Calculated properties

| Compound | Space group | System | Functional | Remark | Highest phonon wavenumber at q = 0 (without LO–TO splitting) [cm^-1] | experiment |
|---|---|---|---|---|---|---|
| AgAl4 | R-3m, No. 166 | - | r2SCAN meta-GGA | without LO-TO splitting | 329 | - |
| Sn3Pb5 | P-43m, No. 215 | - | HSE06 hybrid DFT | without LO-TO splitting | 146 | - |
| Hf2AuC | R3m, No. 160 | - | PET-OMAD-S (machine-learned potential) | without LO-TO splitting | 589 | - |
| ZnCd2Al3Bi3Te3 | Cm, No. 8 | - | SevenNet-0 (machine-learned potential) | without LO-TO splitting | 256 | - |
| BaCa3Se4 | P4/mmm, No. 123 | - | AM05 | without LO-TO splitting | 227 | - |
| W2MoS5Se | Cm, No. 8 | - | r2SCAN+D3(BJ) | without LO-TO splitting | 444 | - |
| Au3GeS4 | I-42m | - | MACE-MPA-0 (machine-learned potential) | without LO-TO splitting | 298 | - |
| CdSe | Fm-3m, No. 225 | - | vdW-DF-cx | without LO-TO splitting | 104 | CdSe (wurtzite, P63mc): zone-centre TO phonon = 166 cm⁻¹ (A1 (E parallel to c)) |
| Ti2PdNiZn2In2 | P-4m2, No. 115 | same cell size and shape as Zr2PdNiZn2In2 | r2SCAN meta-GGA | without LO-TO splitting | 214 | - |
| α-GeTe | R3m | - | DFT (PBEsol) | without LO-TO splitting | 124 | highest zone-centre phonon = 127 cm⁻¹ (rhombohedral ferroelectric, Raman scattering) |
| ZrMoSe3Te | P3m1, No. 156 | - | rVV10 | without LO-TO splitting | 277 | - |
| K2S2O5 | P2_1/m, No. 11 | -2.25% biaxial strain parallel to (001) | r2SCAN meta-GGA | without LO-TO splitting | 1188 | - |
| Au6Ag | P4/mmm, No. 123 | - | HSE06 hybrid DFT | without LO-TO splitting | 152 | - |
| HfSeH2 | R-3m | -1% biaxial strain in the (0001) plane | rVV10 | without LO-TO splitting | 1343 | - |
| RbCaSbI6 | P312, No. 149 | -0.75% biaxial strain parallel to (0001) | PET-OMAD-S (machine-learned potential) | without LO-TO splitting | 187 | - |
| Au3Ni2In | P-6m2, No. 187 | - | r2SCAN meta-GGA | without LO-TO splitting | 246 | - |
| Rb2SnBr6 | I4/m, No. 87 | - | DFT (PBEsol) | without LO-TO splitting | 209 | - |
| Pt3Al | Pm-3m, No. 221 | -1.2% biaxial strain parallel to (001) | PET-OMAD-S (machine-learned potential) | without LO-TO splitting | 225 | - |
| CdY4Se7 | Cm | - | PET-OMat-S (machine-learned potential) | without LO-TO splitting | 211 | - |
| CsKRb2Mg4P4 | I4mm, No. 107 | +2% biaxial strain parallel to (100) | r2SCAN+D3(BJ)-ATM | without LO-TO splitting | 341 | - |
| Bi2SbS | R-3m, No. 166 | - | HSE06 hybrid DFT | without LO-TO splitting | 168 | - |
| InAl4P4Sb | R3m | - | r2SCAN meta-GGA | without LO-TO splitting | 465 | - |
| LaPtSn | P-6m2 | - | HSEsol | without LO-TO splitting | 182 | - |
| PSeCl | P3m1, No. 156 | - | HSE06+D3 | without LO-TO splitting | 410 | - |
| CsK2I3 | P-3m1, No. 164 | - | PET-MAD-S 1.6+D3(BJ) (machine-learned potential) | without LO-TO splitting | 128 | - |
| Ti2PtPd | Cmmm | - | DFT (PBEsol) | without LO-TO splitting | 285 | - |
| PbSi3 | Fmm2 | - | DFT (PBEsol) | without LO-TO splitting | 460 | - |
| Sc4SiGeS2 | I-4m2, No. 119 | - | DFT (PBEsol) | without LO-TO splitting | 351 | - |
| CdBe3S3Se | Pmm2 | +3% uniaxial strain along [100], other dimensions held | MACE-MPA-0 (machine-learned potential) | without LO-TO splitting | 558 | - |
| MgScGa2 | P4/mmm | - | r2SCAN meta-GGA | without LO-TO splitting | 306 | - |
| CrAg8 | I4/mmm, No. 139 | - | DFT (PBEsol) | without LO-TO splitting | 186 | - |
| CsCdYF6 | P312 | on the lattice of RbCdYF6 | r2SCAN meta-GGA | without LO-TO splitting | 465 | - |